Task: estimate the r2SCAN meta-GGA result for Y3AgAu2 (P4/mmm).
Answer: intraband plasma frequency 5.11 eV, RMS Fermi velocity 6.62 ×10⁵ m/s, ρλ 12.9 ×10⁻¹⁶ Ω m², lowest plasma frequency ωp 4.89 eV, ħω_p (max) 5.21 eV and resistivity scaling figure of merit ρλ for the best axis 12.3 ×10⁻¹⁶ Ω m²

Task: estimate the r2SCAN+rVV10 result for Ag3Bi3ZrSe8 (R-3m).
Answer: mean Bader basin volume V_Bader of Ag 19.4 Å3, mean Bader basin volume V_Bader of Bi 23.6 Å3, mean Bader basin volume V_Bader of Zr 13.8 Å3 and mean Bader basin volume V_Bader of Se 29.8 Å3

Task: estimate the r2SCAN+U shifted to the HSE06 gap result for Rb2Co(H2P2O7)2·2H2O (P-1).
Answer: zero-frequency electronic refractive index 1.53, high-frequency relative permittivity 2.34, index of refraction at 589 nm 1.54, Δn (long-wavelength limit) 0.044, refractive-index anisotropy at 589 nm 0.045 and Abbe number 81

Task: estimate the r2SCAN shifted to the HSE06 gap result for SrYAuS3 (Cmcm).
Answer: refractive index along the a axis at 589 nm 2.72, refractive index nb at 589 nm 2.67 and c-axis refractive index at 589 nm 2.74

Q: What does r2SCAN meta-GGA give for Mg3In2Ga2 (P-1)?
A: The formation enthalpy is -0.1 eV atom⁻¹.

Task: estimate the r2SCAN meta-GGA result for Pd6Ag2P (Fm-3m).
Answer: unscreened Drude plasma energy 4.19 eV, localised surface plasmon Q factor (−ε1/ε2) for 633 nm light 0.51, solar absorptance of an opaque sample 41 %, daylight transmission at 10 nm thickness 38 % and mean imaginary dielectric constant ε₂ due to interband transitions at wavelengths of 800 to 2500 nm 40

Q: What does HSE06 hybrid DFT give for LiMn3F7 (Cmcm)?
A: The magnitude of the largest Mn magnetic moment within atomic spheres is 4.35 Bohr magnetons.

Task: estimate the r2SCAN meta-GGA result for TiFe4Al3 (P4/mmm).
Answer: formation enthalpy -0.2 eV atom⁻¹

Q: What does r2SCAN meta-GGA give for CaPtGe (Imm2)?
A: The mean Bader basin volume V_Bader of Ca is 12.9 Å3, the mean Bader basin volume V_Bader of Pt is 26.6 Å3 and the mean Bader basin volume V_Bader of Ge is 19.8 Å3.

Q: What does r2SCAN meta-GGA give for La4YGa5 (P4/mmm)?
A: The spectral width of the hyperbolic regime is 0.00 eV and the mean imaginary dielectric constant ε₂ due to interband transitions at wavelengths of 800 to 2500 nm is 38.

Task: estimate the r2SCAN meta-GGA result for Zr6BSb2 (P-62m).
Answer: G-modulus 75.8 GPa, elastic modulus (E) 189 GPa, Poisson coefficient 0.25, ρ 7.17 g/cm^3, bulk modulus 126 GPa and elastic anisotropy (universal index) 0.14

Q: What does r2SCAN+rVV10 give for ZrSeS (P3m1)?
A: The mean Bader basin volume V_Bader of Zr is 12.8 Å3, the mean Bader basin volume V_Bader of Se is 31.3 Å3 and the mean Bader basin volume V_Bader of S is 28.6 Å3.

Q: What does r2SCAN meta-GGA give for Ho(OH)3 (P63/m)?
A: The mean Bader basin volume V_Bader of Ho is 12.2 Å3, the mean Bader basin volume V_Bader of O is 12.8 Å3 and the mean Bader basin volume V_Bader of H is 2.7 Å3.

Task: estimate the r2SCAN meta-GGA result for FeNi5As (P4/mmm).
Answer: occupation n_3d per Fe atom 6.5, mean energy of the filled iron 3d states measured from the Fermi level -3.93 eV, occupation n_3d per Ni atom 8.9, mean energy of the filled nickel 3d states measured from the Fermi level -2.26 eV, occupation n_4s per As atom 1.6 and mean energy of the filled arsenic 4s states measured from the Fermi level -12.70 eV

Q: What does r2SCAN+U give for Y3Fe4GaO12 (I-42d)?
A: The net magnetic moment μ is 0.0 μB per atom.

Task: estimate the r2SCAN+rVV10 result for Ba2AuBi (Fm-3m).
Answer: E(VB) − E(VB−1) 0.71 eV

Q: What does r2SCAN+U give for MnVO(PO4) (P-1)?
A: The Pugh's ratio B/G is 1.67, the speed of longitudinal sound waves is 6.43 km/s, the sound velocity vT (shear mode) is 3.71 km/s, the Debye velocity is 4.12 km/s, the Debye temperature (ΘD) is 543 K and the minimum lattice thermal conductivity κ_min is 1.5 W/mK.

Task: estimate the r2SCAN meta-GGA result for SrPdAu11 (C2/m).
Answer: reflectance at a wavelength of 450 nm 48 %, reflectance at a wavelength of 550 nm 56 %, reflectance at a wavelength of 633 nm 63 % and reflectance at a wavelength of 650 nm 64 %

Q: What does r2SCAN meta-GGA give for Sr4GaGe3 (Pmm2)?
A: The stiffness matrix element C11 is 84.7 GPa, the stiffness matrix element C12 is 23.9 GPa, the stiffness matrix element C13 is 17.4 GPa, the stiffness matrix element C22 is 82.9 GPa, the stiffness matrix element C23 is 21.5 GPa and the stiffness matrix element C33 is 73.1 GPa.

Q: What does r2SCAN meta-GGA give for ZrCuSn (Pnma)?
A: The stiffness matrix element C11 is 170 GPa, the stiffness matrix element C12 is 104 GPa, the stiffness matrix element C13 is 74.7 GPa, the stiffness matrix element C22 is 167 GPa, the stiffness matrix element C23 is 105 GPa and the stiffness matrix element C33 is 194 GPa.

Task: estimate the r2SCAN+rVV10 result for Sb4AsTe7 (P-3m1).
Answer: occupation n_5s per Sb atom 1.9, mean energy of the filled antimony 5s states measured from the Fermi level -9.56 eV, occupation n_5p per Sb atom 2.8, mean energy of the filled antimony 5p states measured from the Fermi level -4.40 eV, occupation n_4s per As atom 1.9 and mean energy of the filled arsenic 4s states measured from the Fermi level -11.17 eV

Q: What does r2SCAN meta-GGA give for Mn2Zr3S8 (C2/m)?
A: The formation enthalpy is -1.5 eV atom⁻¹.

Task: estimate the r2SCAN meta-GGA result for VMnRuSi (F-43m).
Answer: density of states at the Fermi level 0.16 per eV per atom

Q: What does r2SCAN+rVV10 give for C18H8Cl4O2 (C2/c)?
A: The E(VB) − E(VB−1) is 0.00 eV.

Task: estimate the r2SCAN+rVV10 result for SrVP (P4/nmm).
Answer: formation enthalpy -0.9 eV atom⁻¹

Task: estimate the r2SCAN + SOC result for Bi3AuO6 (P2/m).
Answer: VB spin splitting 0.00 meV, valence-band linear Rashba/Dresselhaus spin-splitting coefficient 0.00 eV Å, energy separation of the spin-split conduction bands 0.00 meV and SOC-induced spin-splitting parameter α (conduction band) 0.00 eV Å

Q: What does r2SCAN meta-GGA give for PtAu2Zn (P4/mmm)?
A: The Vzz at the Zn nucleus is 2.28 ×10²¹ V/m², the asymmetry parameter of the electric field gradient at Zn is 0.00, the modulus of the zinc nuclear quadrupole coupling e²Qq/h is 6.72 MHz and the highest pure quadrupole resonance frequency of zinc is 2.02 MHz.

Q: What does HSE06 hybrid DFT give for Cs2AgFe3F12 (P-1)?
A: The magnitude of the largest Fe magnetic moment within atomic spheres is 4.08 Bohr magnetons and the magnitude of the largest F magnetic moment within atomic spheres is 0.14 Bohr magnetons.

Q: What does r2SCAN+rVV10 give for Cs2PuCl6 (Fm-3m)?
A: The hull distance is 25 meV/atom, the atomisation energy per atom is 3.79 eV atom⁻¹, the ρ is 4.20 g/cm^3 and the formation energy with SOC is -2.364 eV atom⁻¹.
As measured, Cs2PuCl6 (P-3m1) has a formation enthalpy of -2.25 eV/atom (298 K, solution calorimetry in aqueous acid).

Q: What does r2SCAN meta-GGA give for ScNbGaC (P-6m2)?
A: The interband part of Im ε(ω) at a photon energy of 3 eV is 12 and the interband part of Im ε(ω) at a photon energy of 5 eV is 9.2.

Q: What does r2SCAN meta-GGA give for CaRhIn4 (Pmma)?
A: The interband part of Im ε(ω) at a photon energy of 3 eV is 13 and the interband part of Im ε(ω) at a photon energy of 5 eV is 6.4.

Task: estimate the HSE06 hybrid DFT result for Sr3CaO4 (Pm-3m).
Answer: calculated energy gap 4.9 eV